optB88-vdW predicts that tetragonal ZrRuIr2 (P4/mmm) has an atomic volume of 15.7 Å³ per atom.
r2SCAN0 gives hexagonal Bi2Ge3O9 (P6_3/m) ((11-20) biaxial strain, ε = -2.4%) a calculated bandgap of 5.49 eV.
HSE predicts that monoclinic ZnWO4 (+1% uniaxial deformation along [001]) has an atomic volume of 11.1 Å³ per atom. When unstrained ZnWO4 (P2/c) is measured, the volume is 11.07 Å³/atom (293 K, diffraction).
GGA-PBEsol gives monoclinic Sr2Cd2As3 (C2/m) an atomic volume of 25.6 Å³ per atom.
TASK gives hexagonal Zr3Co2Sn3 (P-62m) a DOS within ~0.2 eV of EF of 0.612 states/eV per atom.
HSE06+D3(BJ) predicts that monoclinic H2CdF4 (C2/m) (remark: doubtful: it includes the strain energy of another functional's geometry) has a formation energy of -1.93 eV/atom.
HSE gives hexagonal Mg4IrPtIn2 (P-6m2) a bulk modulus B0 of 91 GPa.
r²SCAN gives orthorhombic Cu4CdHgBr8 (Amm2) a harmonic mean of the directional hole effective masses of 0.780 m₀.
r2SCANh gives Ga5AlN4P2 (R3) a calculated bandgap of 1.43 eV.
r2SCAN+D4 predicts that C4H12Br4CuN2 (C2/c) (at 9 GPa) has a net spin moment of 0.04 μ_B/atom.
DFT-LDA predicts that trigonal Fe2Si (P-3m1) (↑↓↑↓ spin stacking of (11-20) planes) (remark: doubtful: a label or description may not fit the structure that was computed) has a net spin moment of 0.00 μ_B/atom.
PBEsol+SOC gives tetragonal CrPt4CoP (P4/mmm) (remark: doubtful) a net spin moment of 0.29 μ_B/atom.